tetragonal In5CoNa in P4/mmm; r2SCAN; ρ 7.01 g/cm³; decomposition energy ΔE_d (compound minus competing phases) 57 meV per atom; E_coh per atom 2.60 eV per atom; electronic DOS g(E_F) 0.36 per eV per atom
hexagonal V2KCsCl6 in P-6m2; r²SCAN+rVV10; maximum on-site magnetic moment 2.36 μB; saturation magnetization 0.00 T; energy gain of the FM state over the most stable alternative spin configuration -169 meV per magnetic atom
CrO(OH) in R3m; r²SCAN+U; bulk elastic modulus 125 GPa [expt.: CrO(OH) (Pmn21): bulk modulus 191 GPa (300 K, synchrotron X-ray diffraction to 6.2 GPa)]
orthorhombic Be4BaO5 in Fmm2; r2SCAN; shear modulus G 61 GPa; E-modulus 158 GPa